Simulation summary

[r2SCAN+rVV10] tetragonal silicon(IV) sulfide(101) surface: surface energy per unit area = 0.89 J/m^2
[DFT (r2SCAN)] intermetallic HfNb2Mo(103) surface in Immm: workfunction = 3.65 eV
[DFT (r2SCAN)] Ca2FP in P2/m: volumetric mass density = 2.18 g/cm3, cohesive energy Ec = 4.37 eV/atom
[hybrid DFT (HSE06)] magnesium zirconium trioxide in R3c: volume per atom = 11.4 Å³/atom
[DFT (r2SCAN)] Zr3WN6 in Cmc21: volumetric mass density = 7.19 g/cm3, ΔE vs. competing phases = -11 meV/atom, cohesive energy Ec = 6.79 eV/atom
[r2SCAN+rVV10] CaHSbZn in P4/nmm: elastic shear modulus = 22 GPa, modulus of elasticity in tension = 58 GPa
[DFT (r2SCAN)] ordered ScSe0.5S0.5(01-18) surface in R3m: surface energy per unit area = 1.00 J/m^2
[DFT (r2SCAN)] calcium palladium silicide Ca2Pd3Si5 in Ibam: volume per atom = 17.2 Å³/atom
[DFT (r2SCAN)] L12 Rh3Ta(111) surface: surface energy per unit area = 2.61 J/m^2
[DFT (r2SCAN)] thorium aluminum carbide Th2AlC2 in I4/mmm: volume per atom = 18.7 Å³/atom
[a learned potential, quasi-harmonic to first order, on a structure that the potential relaxed and DFT didn't] ordered YTe0.5S0.5 in R3m: axial thermal expansivity (1/c)(dc/dT) at 300 K from an ML potential = 9.9 10⁻⁶/K
[hybrid DFT (HSE06)] Li2InO2F in Pmmn: computed bandgap energy = 4.31 eV
[r2SCAN+rVV10] iron gallium silicide Fe3GaSi2 in P6/mmm: net magnetic moment μ = 0.00 Bohr magnetons per atom
[r2SCAN+U+rVV10] Ni7O24P6 in P-1 (remark: the magnetic order is undecided): net magnetic moment μ = 0.27 Bohr magnetons per atom
[DFT (r2SCAN)] lithium scandium antimonide LiScSb in P4/nmm: volume per atom = 21.0 Å³/atom
[hybrid DFT (HSE06)] lanthanum iron indium sulfide La3FeInS7 in P6_3: computed bandgap energy = 2.65 eV
[DFT (r2SCAN)] intermetallic RuIn3(101) surface in P4_2/mnm (remark: may be polar): surface energy per unit area = 1.23 J/m^2
[evGW0 from r2SCAN] dihydrogen trisulfide in Fdd2: minimum vertical QP gap in eigenvalue-only self-consistent GW with fixed W (evGW0) = 5.77 eV
[DFT (r2SCAN)] C15 HfCo2 in Fd-3m: elastic shear modulus = 90 GPa, modulus of elasticity in tension = 233 GPa
[DFT (r2SCAN)] rhombohedral barium cerium oxide in R-3c: net magnetic moment μ = 0.00 Bohr magnetons per atom
[DFT (r2SCAN)] KScSiO4 in Pnma: computed smallest valence-to-conduction band separation at the same k-point = 4.79 eV
[DFT (r2SCAN)] gadolinium ruthenium oxide Gd3RuO7 in Cmc2_1: volume per atom = 13.2 Å³/atom [observed: Gd3RuO7 (Cmcm): volume = 13.11 Å³/atom (diffraction)]
[the RPA on formation and cohesion (on r2SCAN's orbitals)] LiAlO2 in P41212: RPA cohesive energy = 5.42 eV/atom, formation energy from exact exchange plus RPA correlation (EXX+RPA) = -3.03 eV/atom [observed: formation enthalpy = -1188.7 kJ/mol (γ, 298.15 K, solution calorimetry)]
[r2SCAN+rVV10] As16S17(010) surface in P2: surface energy per unit area = 0.17 J/m^2
[hybrid DFT (HSE06)] Magnéli phase tetratitanium heptaoxide: enthalpy of formation = -3.15 eV/atom [observed: formation enthalpy = -3389.6 kJ/mol (298 K)]
[DFT-PBEsol] lanthanum nickel phosphide LaNi2P2 in I4/mmm: logarithmically averaged phonon energy ħω_log = 16.7 meV, λ⟨ω²⟩ = 159 meV²
[DFT (r2SCAN)] Ba2IP7(111) surface in P2_1/m: surface energy per unit area = 0.28 J/m^2
[hybrid DFT (HSE06)] CuCd2GaTe4 in I-4: computed smallest valence-to-conduction band separation at the same k-point = 1.26 eV
[DFT (r2SCAN)] intermetallic TaZn2Al in P4/mmm: net magnetic moment μ = 0.00 Bohr magnetons per atom
[r2SCANh] Ca2Fe7O11 in C2/m: largest atom-resolved magnetic moment = 3.80 μ_B, Js = 0.00 T
[PET-MAD, by classical dynamics] C2GeTi3 MAX phase, temperature: 1600: average linear CTE (300–1600 K, MD with a universal MLIP) = 9.5 10⁻⁶/K
[DFT (r2SCAN)] intermetallic Ce2Cu2Hg in Cmmm (remark: not an altermagnet): transport spin polarization for the optimal current direction = 0.00 %, largest altermagnetic band splitting = 0.00 eV, average AM spin splitting = 0.000 eV